Relaxed structures from a DFT study of Cu on Zr's site in HfZrO4 (Cmmm)

They can include metastable forms and reference structures, such as a clean host or a free molecule. Learned potentials proposed many of the starting structures, and made any amorphous part.

A periodic cell (CuHf24O96Zr23, charge +2, atomic moments summing to 1 μB), relaxed in r2SCAN with forces of up to 0.40 eV/Å left:
144
Lattice="-13.71 0 0 -6.855 -6.8707 9.7154 -6.855 6.8707 9.7154" pbc="T T T"
Hf -6.867 0.01 0.013
Zr -3.493 -0.026 1.651
Cu -10.187 0.196 1.684
O -8.964 -0.031 3.136
O -15.785 -0.009 3.217
Hf -13.671 -0.002 3.226
O -11.602 0.034 3.203
Hf -6.866 -0.003 3.219
O -4.782 -0.03 3.261
O -10.275 -2.173 4.846
O -13.689 -1.328 4.843
O -6.895 -1.334 4.837
Zr -10.293 -0.043 4.794
O -6.878 1.309 4.846
O -3.419 2.088 4.833
Zr -6.849 3.425 4.847
Zr -13.715 -3.437 4.865
O -17.125 -2.144 4.865
Zr -17.099 -0.033 4.858
O -13.701 1.312 4.851
O -10.264 2.074 4.862
Zr -13.706 3.424 4.851
O -11.616 -0.028 6.447
Hf -17.14 3.425 6.405
Hf -17.139 -3.481 6.466
O -15.055 -3.459 6.477
O -8.194 -3.467 6.496
O -12.352 -3.44 6.474
O -5.507 -3.446 6.463
O -15.78 -0.025 6.48
Hf -13.692 -0.004 6.474
O -8.936 -0.034 6.454
Hf -6.858 -0.017 6.462
O -4.765 -0.029 6.465
O -15.058 3.422 6.466
O -12.363 3.432 6.484
Hf -10.283 3.388 6.49
O -8.201 3.437 6.475
O -5.507 3.415 6.472
Hf -10.274 -3.414 6.554
O -17.134 2.081 8.047
O -17.118 4.739 8.041
O -13.702 -5.557 8.081
O -17.173 -4.818 8.12
O -10.28 -4.779 8.107
Zr -6.831 -3.451 8.106
Zr -13.695 -3.437 8.098
O -17.127 -2.156 8.093
O -10.275 -2.123 8.123
O -13.703 -1.325 8.092
O -6.836 -1.343 8.09
Zr -17.137 -0.073 8.079
Zr -10.273 -0.004 8.067
O -13.712 1.324 8.093
O -6.854 1.305 8.088
O -10.276 2.094 8.101
Zr -13.715 3.436 8.088
Zr -6.87 3.405 8.081
O -10.284 4.737 8.094
O -6.79 5.531 8.137
O -13.747 5.554 8.096
O -6.759 -5.591 8.161
Hf -17.14 3.331 9.569
Hf -17.118 -3.461 9.714
Hf -10.273 -3.459 9.739
O -8.187 -3.464 9.713
O -19.197 -3.433 9.719
O -15.045 -3.444 9.707
O -12.354 -3.443 9.713
O -18.468 0.008 9.712
O -15.794 0.01 9.713
Hf -13.695 -0.003 9.713
O -11.619 -0.006 9.704
O -8.924 -0.014 9.697
Hf -6.852 -0.024 9.707
O -19.211 3.385 9.703
O -12.377 3.423 9.71
Hf -10.291 3.423 9.721
O -8.2 3.431 9.714
O -15.092 3.483 9.73
O -8.965 6.839 9.722
Hf -7.012 6.825 9.748
O -11.632 6.858 9.707
O -15.79 -6.804 9.769
O -18.304 6.401 10.012
O -17.736 5.311 10.709
O -20.521 -5.575 11.295
O -13.676 -5.546 11.341
O -17.125 -4.795 11.33
O -10.284 -4.786 11.331
Zr -20.544 -3.443 11.332
Zr -13.7 -3.432 11.332
O -17.13 -2.134 11.342
O -10.269 -2.126 11.33
O -20.541 -1.335 11.333
O -13.707 -1.322 11.335
Zr -17.135 -0.017 11.324
Zr -10.26 -0.013 11.306
O -20.556 1.306 11.328
O -13.71 1.323 11.334
O -10.279 2.099 11.332
O -17.134 2.226 11.322
Zr -20.572 3.408 11.339
Zr -13.71 3.433 11.334
O -10.293 4.741 11.338
O -20.604 5.52 11.34
O -13.685 5.543 11.326
O -21.898 -3.457 12.942
Hf -10.273 -3.461 12.93
O -15.781 0.026 12.943
O -11.618 -0.006 12.935
O -19.188 3.443 12.945
Hf -10.286 3.413 12.95
O -15.102 3.458 12.934
O -19.206 -3.455 12.956
Hf -17.13 -3.496 12.963
O -15.05 -3.439 12.951
O -12.356 -3.44 12.952
O -22.635 -0.009 12.95
Hf -20.554 -0.012 12.953
O -18.449 0.026 12.964
Hf -13.692 -0.005 12.952
O -21.906 3.406 12.955
O -12.376 3.419 12.96
Hf -17.148 3.219 13.138
O -10.277 -2.125 14.545
Zr -10.304 -0.014 14.537
O -17.125 -2.161 14.57
O -20.541 -1.333 14.565
O -13.686 -1.324 14.583
Zr -17.074 -0.114 14.578
O -20.538 1.318 14.568
O -13.694 1.311 14.588
O -10.283 2.087 14.568
Zr -13.717 3.429 14.577
O -17.12 2.037 14.663
O -22.604 -0.014 16.158
Hf -20.507 -0.005 16.177
O -18.454 -0.043 16.175
O -15.753 -0.037 16.224
Hf -13.647 -0.01 16.21
O -11.569 -0.02 16.23
Zr -23.786 -0.038 17.764
Zr -17.167 -0.025 17.799

A periodic cell (CuHf24O96Zr23, charge -3), relaxed in r2SCAN:
144
Lattice="-13.71 0 0 -6.855 -6.8707 9.7154 -6.855 6.8707 9.7154" pbc="T T T"
Hf -13.69 0 0.005
Hf -6.879 0 0.006
Cu -10.405 -0.019 1.627
Zr -3.43 0 1.62
O -15.811 -0.001 3.247
Hf -13.691 0 3.235
Hf -6.88 0 3.233
O -4.753 0 3.247
O -11.732 0 3.362
O -8.829 -0.001 3.376
Zr -10.28 -0.001 4.72
Zr -13.716 -3.43 4.859
Zr -6.85 -3.429 4.859
O -17.138 -2.118 4.861
O -10.285 -2.124 4.865
O -13.766 -1.335 4.875
O -6.795 -1.336 4.876
Zr -3.429 -0.001 4.854
O -13.766 1.335 4.875
O -6.796 1.336 4.877
O -17.138 2.116 4.861
O -10.285 2.121 4.865
Zr -13.716 3.429 4.859
Zr -6.85 3.428 4.859
Hf -10.283 -3.443 6.45
Hf -10.283 3.443 6.449
Hf -17.138 -3.428 6.507
O -15.056 -3.449 6.486
O -12.366 -3.422 6.471
O -8.201 -3.423 6.47
O -5.511 -3.449 6.486
O -15.792 -0.001 6.49
Hf -13.697 0 6.473
O -11.641 -0.001 6.487
O -8.925 -0.001 6.486
Hf -6.867 0 6.471
O -4.773 0 6.49
Hf -17.138 3.427 6.506
O -15.056 3.449 6.486
O -12.365 3.421 6.47
O -8.201 3.422 6.47
O -5.511 3.448 6.486
Zr -10.283 0 8.044
O -13.649 -5.535 8.079
O -6.911 -5.536 8.081
O -10.283 -4.754 8.095
O -17.14 -4.75 8.09
Zr -13.704 -3.443 8.097
Zr -6.861 -3.442 8.097
O -17.138 -2.11 8.099
O -10.283 -2.117 8.093
O -13.712 -1.326 8.101
O -6.853 -1.325 8.101
Zr -17.137 -0.002 8.095
O -13.713 1.325 8.101
O -6.854 1.325 8.101
O -17.138 2.107 8.098
O -10.283 2.116 8.093
Zr -13.704 3.442 8.097
Zr -6.861 3.441 8.097
O -17.141 4.747 8.091
O -10.283 4.753 8.095
O -13.648 5.535 8.079
O -6.911 5.535 8.081
O -19.231 -3.437 9.71
O -15.046 -3.441 9.71
O -12.361 -3.424 9.721
Hf -10.283 -3.432 9.708
O -8.205 -3.425 9.721
O -18.491 -0.001 9.721
O -15.784 -0.001 9.721
Hf -13.704 0 9.714
O -11.628 0 9.715
O -8.937 -0.001 9.715
Hf -6.861 0 9.714
O -19.231 3.435 9.71
O -15.046 3.44 9.71
O -12.361 3.423 9.721
Hf -10.283 3.432 9.708
O -8.205 3.425 9.721
Hf -17.138 -3.502 9.761
Hf -17.138 3.497 9.759
O -20.604 -5.54 11.336
O -13.671 -5.541 11.335
O -17.149 -4.722 11.336
O -10.283 -4.749 11.336
Zr -20.555 -3.446 11.336
Zr -13.721 -3.447 11.336
O -17.136 -2.102 11.336
O -10.283 -2.112 11.336
O -20.567 -1.325 11.336
O -13.708 -1.325 11.336
Zr -17.137 -0.002 11.335
Zr -10.282 0 11.336
O -20.568 1.324 11.335
O -13.709 1.324 11.336
O -17.136 2.098 11.336
O -10.282 2.112 11.336
Zr -20.555 3.445 11.336
Zr -13.72 3.446 11.336
O -17.149 4.718 11.336
O -10.283 4.749 11.336
O -20.603 5.539 11.336
O -13.671 5.54 11.336
Hf -17.138 -3.502 12.911
Hf -17.138 3.497 12.912
O -21.915 -3.425 12.95
O -19.231 -3.437 12.962
O -15.046 -3.441 12.961
O -12.361 -3.424 12.951
Hf -10.283 -3.432 12.964
O -22.646 0 12.956
Hf -20.571 0 12.958
O -18.49 -0.001 12.95
O -15.784 -0.001 12.95
Hf -13.704 0 12.957
O -11.628 0 12.956
O -21.915 3.424 12.951
O -19.23 3.435 12.962
O -15.046 3.44 12.961
O -12.361 3.423 12.951
Hf -10.283 3.431 12.964
O -23.993 -2.117 14.578
O -17.138 -2.11 14.573
O -20.563 -1.326 14.57
O -13.713 -1.326 14.57
Zr -23.992 -0.001 14.627
Zr -17.137 -0.002 14.575
O -20.563 1.325 14.57
O -13.713 1.325 14.57
O -23.992 2.116 14.578
O -17.137 2.108 14.573
O -22.634 -0.001 16.186
Hf -20.577 0 16.2
O -18.483 0 16.18
O -15.791 -0.001 16.182
Hf -13.697 0 16.198
O -11.641 0 16.183
Zr -17.138 0 17.817
Zr -23.99 -0.001 17.952
O -25.441 0 19.31
O -22.537 -0.001 19.291
O -18.462 0 19.424
O -15.811 -0.001 19.425

A periodic cell (CuHf12O48Zr11, charge +3), relaxed in HSE06 with forces of up to 0.51 eV/Å left:
72
Lattice="6.855 -6.8707 0 -6.855 -6.8707 0 0 0 -9.7154" pbc="T T T"
O -1.366 -10.273 -9.685
O 4.698 -6.859 -9.704
Hf 6.656 -6.869 -9.694
Hf -0.005 -6.839 -9.681
O -1.325 -3.41 -9.712
O 1.364 -3.431 -9.71
O -2.159 -6.735 -9.527
O -4.577 -7.295 -9.357
O -4.061 -8.333 -8.672
O 0.027 -12.401 -8.138
Zr 0.022 -10.279 -8.092
O 3.417 -9.005 -8.08
O 0.044 -8.18 -8.093
Zr 3.344 -6.911 -8.069
O 0.049 -5.516 -8.076
O -3.429 -4.813 -8.097
O 3.417 -4.695 -8.102
Zr 0.003 -3.418 -8.083
O -0.04 -1.308 -8.092
Cu -3.346 -6.652 -8.033
O -2.146 -6.916 -6.621
O -4.634 -6.743 -6.63
Hf 0.014 -13.702 -6.508
O -1.371 -10.294 -6.497
O 1.333 -10.298 -6.46
Hf 0.024 -6.85 -6.484
O 4.78 -6.83 -6.502
O -1.325 -3.424 -6.467
O 1.38 -3.407 -6.481
O 2.11 -6.854 -6.435
Hf -3.424 -3.474 -6.445
Hf 3.429 -3.665 -6.319
O 0.057 -12.406 -4.855
O -3.428 -9.014 -4.904
O -0.047 -8.178 -4.874
Zr -3.453 -6.904 -4.924
O -0.01 -5.529 -4.864
Zr 0.004 -3.413 -4.852
O 0.1 -1.288 -4.881
Zr -0.004 -10.284 -4.85
O 3.446 -9.025 -4.848
Zr 3.524 -6.973 -4.834
O -3.409 -4.81 -4.848
O 3.443 -4.829 -4.774
O -2.07 -6.884 -3.301
Hf 0.048 -6.853 -3.253
O 2.115 -6.923 -3.259
O -1.339 -10.316 -3.23
O 1.332 -10.275 -3.228
Hf -3.426 -10.236 -3.224
Hf -6.783 -6.853 -3.222
O -4.667 -6.895 -3.203
O 4.803 -6.917 -3.205
Hf -3.429 -3.505 -3.231
O -1.331 -3.407 -3.232
O 1.346 -3.427 -3.23
Zr -3.214 -6.887 -1.7
Zr 3.388 -6.944 -1.651
O 3.425 -4.793 -1.658
O 0.062 -12.419 -1.567
Zr 0.001 -10.286 -1.611
O -3.394 -8.967 -1.605
O 3.435 -9.015 -1.613
O -0.102 -8.166 -1.594
O -0.05 -5.536 -1.616
O -3.456 -4.829 -1.587
Zr -0.004 -3.419 -1.618
O 0.079 -1.301 -1.571
Hf 3.435 -3.582 -0.119
O 1.339 -10.279 -0.005
O 2.076 -6.855 -0.006
Hf -3.417 -3.444 -0.009

A periodic cell (CuHf12O48Zr11, charge +3), relaxed in HSE06 with forces of up to 0.33 eV/Å left:
72
Lattice="6.855 -6.8707 0 -6.855 -6.8707 0 0 0 -9.7154" pbc="T T T"
O -1.375 -10.266 -9.676
Hf 6.694 -6.873 -9.705
Hf -0.016 -6.83 -9.655
O 2.082 -6.833 -9.699
O -1.342 -3.413 -9.706
O -4.719 -7.416 -9.642
O -2.182 -6.743 -9.474
O -4.303 -8.407 -8.877
O 0.056 -12.399 -8.144
Zr 0.021 -10.277 -8.095
O 3.432 -8.974 -8.082
O 0.061 -8.177 -8.077
Zr 3.424 -6.888 -8.085
O -3.485 -4.759 -8.114
O 3.43 -4.674 -8.105
Zr -0.003 -3.411 -8.092
O -0.053 -1.306 -8.082
Cu -3.277 -6.551 -7.952
O -0.013 -5.527 -8.028
O -4.575 -6.72 -6.624
O -1.369 -10.28 -6.495
O 1.336 -10.286 -6.463
O -2.067 -7.124 -6.521
Hf 0.156 -6.859 -6.452
Hf -6.794 -6.818 -6.511
O 4.821 -6.812 -6.483
Hf -3.429 -3.438 -6.455
O -1.329 -3.427 -6.467
O 1.384 -3.404 -6.499
O 2.177 -6.847 -6.441
Hf 3.435 -3.659 -6.323
O -3.435 -9.001 -4.909
O -0.016 -8.183 -4.864
O 0.016 -5.528 -4.862
O -3.399 -4.815 -4.868
Zr 0.014 -3.409 -4.859
O 0.148 -1.28 -4.883
O 0.09 -12.407 -4.848
Zr 0.005 -10.293 -4.85
O 3.444 -9.017 -4.841
Zr 3.552 -6.968 -4.827
Zr -3.562 -6.9 -4.809
O 3.446 -4.826 -4.787
O -2.083 -6.882 -3.297
O 2.114 -6.908 -3.258
O -1.337 -3.418 -3.259
O -1.334 -10.324 -3.242
O 1.331 -10.274 -3.22
Hf -3.425 -10.249 -3.227
Hf -6.807 -6.858 -3.209
Hf 0.033 -6.854 -3.239
O 4.802 -6.897 -3.199
Hf -3.43 -3.507 -3.231
O 1.343 -3.43 -3.228
O -4.687 -6.895 -3.13
O 3.428 -4.786 -1.661
O 0.065 -12.412 -1.567
Zr -0.012 -10.279 -1.605
O -3.345 -8.979 -1.633
O 3.434 -9.002 -1.633
O -0.121 -8.156 -1.574
Zr -3.17 -6.883 -1.625
Zr 3.365 -6.933 -1.637
O -0.085 -5.547 -1.612
O -3.44 -4.82 -1.582
Zr -0.026 -3.431 -1.623
O 0.017 -1.321 -1.592
Hf 3.419 -3.561 -0.125
O 1.33 -10.256 -0.012
Hf 3.427 -10.284 -0.015
O 4.715 -6.853 -0.005
O 1.329 -3.52 -0.021

A periodic cell (CuHf12O48Zr11, charge +2, net moment 1 μB), relaxed in HSE06 with forces of up to 0.10 eV/Å left:
72
Lattice="6.855 -6.8707 0 -6.855 -6.8707 0 0 0 -9.7154" pbc="T T T"
O -1.377 -10.271 -9.689
Hf 6.637 -6.876 -9.692
Hf -0.039 -6.842 -9.691
O 4.696 -6.837 -9.708
Hf -3.43 -3.438 -9.708
O -2.12 -6.774 -9.619
O -4.549 -7.412 -9.387
O -4.028 -8.423 -8.756
O 0.039 -12.407 -8.14
Zr 0.011 -10.283 -8.094
O 3.409 -8.969 -8.081
O 0.042 -8.185 -8.091
Zr 3.338 -6.894 -8.063
O 0.032 -5.523 -8.074
O -3.428 -4.746 -8.092
O 3.412 -4.668 -8.103
Zr -0.01 -3.435 -8.091
O -0.028 -1.318 -8.099
Cu -3.258 -6.582 -7.964
O -1.379 -10.281 -6.5
O 1.325 -10.302 -6.463
O -2.083 -6.877 -6.519
Hf 0.015 -6.858 -6.471
Hf -6.789 -6.839 -6.495
O -4.699 -6.8 -6.548
O 4.781 -6.822 -6.505
Hf -3.433 -3.455 -6.456
O -1.332 -3.423 -6.468
O 1.373 -3.393 -6.492
O 2.125 -6.84 -6.43
Hf 3.423 -3.65 -6.322
Zr -0.008 -10.291 -4.851
O -3.427 -9.013 -4.903
O -0.014 -8.19 -4.865
Zr -3.479 -6.891 -4.939
O 0.019 -5.52 -4.857
O -3.426 -4.79 -4.853
Zr -0.004 -3.409 -4.856
O 0.054 -1.295 -4.862
O 0.027 -12.405 -4.843
O 3.445 -9.014 -4.836
Zr 3.551 -6.968 -4.844
O 3.443 -4.82 -4.787
O -2.054 -6.883 -3.288
Hf 0.061 -6.854 -3.256
O 2.125 -6.912 -3.267
O -1.341 -10.311 -3.229
O 1.325 -10.294 -3.229
Hf -3.432 -10.238 -3.232
Hf -6.779 -6.856 -3.212
O -4.684 -6.895 -3.201
O 4.804 -6.899 -3.196
Hf -3.438 -3.502 -3.228
O -1.341 -3.43 -3.237
O 1.338 -3.409 -3.236
Zr -3.193 -6.885 -1.694
Zr 3.369 -6.944 -1.651
O 3.416 -4.791 -1.674
O 0.074 -12.418 -1.553
Zr -0.001 -10.282 -1.609
O -3.391 -8.98 -1.623
O 3.428 -9.007 -1.619
O -0.047 -8.176 -1.606
O -0.019 -5.536 -1.631
O -3.466 -4.818 -1.579
Zr -0.01 -3.429 -1.622
O 0.047 -1.31 -1.569
Hf 3.413 -3.583 -0.13
O 1.329 -10.276 0
O 2.085 -6.837 -0.005
O 1.338 -3.475 -0.005
O -1.339 -3.41 0

A periodic cell (CuHf12O48Zr11, charge +1), relaxed in HSE06 with forces of up to 0.14 eV/Å left:
72
Lattice="6.855 -6.8707 0 -6.855 -6.8707 0 0 0 -9.7154" pbc="T T T"
O -1.335 -10.306 -9.709
O 1.334 -10.32 -9.707
Hf -0.008 -6.88 -9.683
O 2.084 -6.879 -9.698
O 4.771 -6.878 -9.698
O -1.334 -3.45 -9.708
O 1.333 -3.434 -9.708
Hf 0.005 -0.009 -9.683
O -4.679 -6.881 -9.558
O -2.174 -6.879 -9.566
O -0.024 -12.418 -8.088
Zr -0.001 -10.314 -8.088
O 3.427 -9.043 -8.087
O -3.427 -8.819 -8.087
O 0.023 -8.209 -8.087
Cu -3.428 -6.881 -8.089
Zr 3.427 -6.882 -8.086
O 0.024 -5.547 -8.088
O -3.429 -4.931 -8.088
O 3.426 -4.71 -8.088
Zr 0 -3.443 -8.086
O -0.025 -1.339 -8.088
O -4.683 -6.879 -6.61
O -2.177 -6.878 -6.617
Hf -3.428 -10.269 -6.456
O -1.335 -10.306 -6.467
O 1.334 -10.321 -6.468
Hf -0.008 -6.879 -6.491
O 2.082 -6.878 -6.477
O 4.77 -6.877 -6.477
Hf -3.428 -3.494 -6.458
O -1.336 -3.451 -6.468
O 1.334 -3.435 -6.465
Hf 0.008 -0.008 -6.493
O 0.052 -12.429 -4.864
Zr 0 -10.313 -4.851
O 3.427 -8.998 -4.873
O -0.055 -8.198 -4.864
Zr -3.424 -6.88 -4.87
Zr 3.426 -6.882 -4.852
O -0.058 -5.558 -4.865
O 3.427 -4.758 -4.874
Zr -0.003 -3.442 -4.851
O 0.049 -1.327 -4.863
O -3.425 -8.968 -4.834
O -3.427 -4.79 -4.835
O -1.335 -10.346 -3.229
O 1.334 -10.285 -3.231
Hf 3.427 -10.303 -3.231
Hf -6.837 -6.878 -3.229
O -4.745 -6.879 -3.234
O -2.111 -6.878 -3.227
Hf -0.019 -6.877 -3.232
O 2.09 -6.877 -3.23
O 4.764 -6.876 -3.23
O 1.333 -3.474 -3.232
Hf 3.427 -3.454 -3.229
O -1.336 -3.414 -3.229
O 0.057 -12.43 -1.594
Zr 0.001 -10.313 -1.609
O -3.43 -8.968 -1.626
O 3.427 -8.999 -1.587
O -0.051 -8.198 -1.597
Zr -3.432 -6.879 -1.592
Zr 3.427 -6.881 -1.609
O -0.052 -5.559 -1.595
O -3.431 -4.789 -1.625
O 3.426 -4.759 -1.585
Zr -0.001 -3.443 -1.61
O 0.053 -1.327 -1.596
Hf -3.428 -10.267 -0.004
Hf -3.428 -3.492 -0.001

A periodic cell (CuHf12O48Zr11, charge +1, net moment 2 μB), relaxed in HSE06 with forces of up to 0.17 eV/Å left:
72
Lattice="6.855 -6.8707 0 -6.855 -6.8707 0 0 0 -9.7154" pbc="T T T"
O -1.358 -10.286 -9.69
O 1.327 -10.306 -9.714
Hf -6.842 -6.865 -9.684
Hf -0.015 -6.865 -9.684
O 2.085 -6.879 -9.708
O 4.769 -6.878 -9.709
Hf -3.428 -3.491 -9.704
O 1.358 -3.414 -9.689
O -4.69 -6.854 -9.561
O -2.164 -6.853 -9.566
O -0.023 -12.401 -8.087
Zr 0.014 -10.302 -8.088
O 3.427 -9.016 -8.088
O -3.428 -8.87 -8.088
O 0.019 -8.199 -8.088
Zr 3.427 -6.917 -8.089
Cu -3.428 -6.781 -8.088
O 0.022 -5.53 -8.088
O -3.428 -4.802 -8.088
O 3.427 -4.769 -8.087
Zr -0.015 -3.431 -8.088
O -0.021 -1.327 -8.087
O -4.693 -6.853 -6.609
O -2.166 -6.853 -6.614
O -1.359 -10.286 -6.486
O 1.327 -10.306 -6.46
Hf -6.841 -6.865 -6.49
Hf -0.014 -6.864 -6.492
O 2.085 -6.878 -6.467
O 4.768 -6.878 -6.468
Hf -3.428 -3.492 -6.473
O -1.328 -3.436 -6.461
O 1.357 -3.415 -6.486
Hf 3.427 -3.555 -6.398
O 0.038 -12.411 -4.864
Zr -0.006 -10.299 -4.85
O -3.428 -9.001 -4.866
O 3.428 -9.015 -4.85
O -0.063 -8.186 -4.864
Zr -3.429 -6.896 -4.896
O -0.041 -5.542 -4.864
Zr 0.005 -3.429 -4.851
O 0.059 -1.318 -4.864
Zr 3.428 -6.936 -4.841
O -3.427 -4.803 -4.847
O 3.427 -4.796 -4.825
Hf -3.428 -10.282 -3.231
O -1.34 -10.328 -3.229
O 1.325 -10.283 -3.231
Hf -6.831 -6.862 -3.231
O -4.74 -6.89 -3.231
O -2.116 -6.89 -3.229
Hf -0.025 -6.862 -3.229
O 2.083 -6.905 -3.231
O 4.77 -6.905 -3.229
Hf -3.428 -3.472 -3.229
O 1.338 -3.457 -3.23
O -1.326 -3.413 -3.229
O 0.04 -12.412 -1.596
Zr -0.006 -10.299 -1.609
O -3.429 -9.001 -1.594
O 3.426 -9.014 -1.609
O -0.062 -8.188 -1.595
Zr -3.427 -6.895 -1.564
Zr 3.425 -6.936 -1.618
O -0.039 -5.54 -1.596
O -3.429 -4.804 -1.613
O 3.426 -4.795 -1.635
Zr 0.004 -3.428 -1.608
O 0.062 -1.316 -1.596
Hf 3.427 -3.555 -0.061
O -1.329 -3.435 0.001

A periodic cell (CuHf12O48Zr11, net moment 3 μB), relaxed in HSE06 with forces of up to 0.16 eV/Å left:
72
Lattice="6.855 -6.8707 0 -6.855 -6.8707 0 0 0 -9.7154" pbc="T T T"
Hf -6.821 -6.872 -9.706
O -4.737 -6.872 -9.654
O -2.114 -6.872 -9.651
Hf -0.022 -6.872 -9.706
O 4.768 -6.872 -9.714
Hf -3.426 -3.479 -9.714
O -0.019 -12.408 -8.099
Zr 0.002 -10.307 -8.099
O 3.429 -9.012 -8.1
O -3.426 -8.893 -8.1
O 0.022 -8.206 -8.1
Cu -3.425 -6.871 -8.1
Zr 3.429 -6.872 -8.1
O 0.022 -5.538 -8.1
O -3.426 -4.85 -8.1
O 3.429 -4.732 -8.1
Zr 0.001 -3.437 -8.1
O -0.019 -1.336 -8.099
Hf -3.426 -10.266 -6.484
O -1.333 -10.295 -6.482
O 1.336 -10.317 -6.482
Hf -6.831 -6.872 -6.494
O -4.738 -6.872 -6.548
O -2.115 -6.872 -6.546
Hf -0.031 -6.872 -6.493
O 2.09 -6.872 -6.485
O 4.765 -6.872 -6.483
Hf -3.426 -3.479 -6.485
O -1.333 -3.449 -6.481
O 1.337 -3.426 -6.482
O 0.021 -12.413 -4.869
Zr 0.003 -10.306 -4.861
O -3.428 -8.97 -4.854
O 3.428 -8.988 -4.872
O -0.017 -8.201 -4.867
Zr -3.418 -6.872 -4.904
Zr 3.425 -6.872 -4.868
O -0.017 -5.543 -4.867
O -3.428 -4.774 -4.854
O 3.428 -4.756 -4.872
Zr 0.003 -3.438 -4.861
O 0.021 -1.331 -4.869
O -1.332 -10.319 -3.243
O 1.335 -10.296 -3.241
Hf 3.429 -10.29 -3.242
Hf -6.834 -6.872 -3.242
O -4.752 -6.872 -3.243
O -2.099 -6.872 -3.24
Hf -0.018 -6.872 -3.242
O 2.091 -6.872 -3.24
O 4.767 -6.872 -3.244
Hf 3.429 -3.454 -3.242
O -1.332 -3.426 -3.243
O 1.335 -3.448 -3.241
O 0.02 -12.414 -1.617
Zr 0 -10.309 -1.623
O -3.424 -8.97 -1.63
O 3.43 -8.988 -1.611
O -0.017 -8.201 -1.615
Zr -3.433 -6.872 -1.58
Zr 3.433 -6.872 -1.616
O -0.017 -5.543 -1.615
O -3.424 -4.774 -1.63
O 3.43 -4.756 -1.612
Zr 0 -3.435 -1.623
O 0.02 -1.33 -1.617
Hf -3.426 -10.266 0.001
O -1.333 -10.297 -0.002
O 1.336 -10.319 -0.003
O 2.093 -6.872 -0.001
O -1.333 -3.447 -0.002
O 1.336 -3.425 -0.002

A periodic cell (CuHf12O48Zr11, charge -1, net moment 2 μB), relaxed in HSE06 with forces of up to 0.14 eV/Å left:
72
Lattice="6.855 -6.8707 0 -6.855 -6.8707 0 0 0 -9.7154" pbc="T T T"
Hf -3.426 -10.245 -9.695
Hf -6.81 -6.872 -9.707
O -4.746 -6.872 -9.679
O -2.105 -6.872 -9.681
Hf -0.041 -6.872 -9.707
Hf -3.426 -3.499 -9.696
O -0.015 -12.408 -8.1
Zr 0.002 -10.308 -8.099
O 3.429 -9.005 -8.1
O -3.425 -8.919 -8.1
O 0.018 -8.207 -8.1
Cu -3.425 -6.871 -8.1
Zr 3.429 -6.872 -8.1
O 0.019 -5.537 -8.1
O -3.426 -4.825 -8.1
O 3.429 -4.739 -8.099
Zr 0.002 -3.437 -8.1
O -0.015 -1.336 -8.1
O -1.329 -10.297 -6.478
O 1.332 -10.318 -6.478
Hf -3.426 -10.244 -6.504
Hf -6.811 -6.872 -6.492
O -4.748 -6.872 -6.518
O -2.105 -6.872 -6.52
Hf -0.041 -6.872 -6.492
O 2.089 -6.872 -6.484
O 4.768 -6.872 -6.484
Hf -3.426 -3.499 -6.504
O -1.329 -3.448 -6.479
O 1.332 -3.426 -6.478
O 0.014 -12.412 -4.864
Zr 0.001 -10.308 -4.863
O 3.43 -8.987 -4.877
O -0.012 -8.203 -4.864
Zr -3.427 -6.872 -4.915
Zr 3.429 -6.872 -4.873
O -0.012 -5.542 -4.864
O 3.429 -4.758 -4.876
Zr 0.002 -3.436 -4.864
O 0.014 -1.332 -4.864
O -3.426 -8.977 -4.849
O -3.426 -4.767 -4.848
O -1.331 -10.319 -3.242
O 1.334 -10.296 -3.242
Hf 3.429 -10.285 -3.242
Hf -6.833 -6.872 -3.242
O -4.76 -6.872 -3.242
O -2.092 -6.872 -3.242
Hf -0.019 -6.872 -3.242
O 2.093 -6.873 -3.242
O 4.765 -6.872 -3.242
Hf 3.429 -3.459 -3.242
O -1.33 -3.425 -3.242
O 1.334 -3.448 -3.242
O 0.015 -12.412 -1.62
Zr 0.002 -10.308 -1.621
O -3.426 -8.977 -1.635
O 3.429 -8.986 -1.607
O -0.011 -8.203 -1.62
Zr -3.426 -6.872 -1.569
Zr 3.43 -6.872 -1.611
O -0.011 -5.541 -1.62
O -3.426 -4.767 -1.635
O 3.429 -4.758 -1.608
Zr 0.002 -3.437 -1.621
O 0.015 -1.332 -1.62
O -1.328 -10.297 -0.006
O 1.332 -10.318 -0.005
O 2.089 -6.872 0
O 4.769 -6.872 0
O -1.329 -3.447 -0.006
O 1.332 -3.426 -0.005
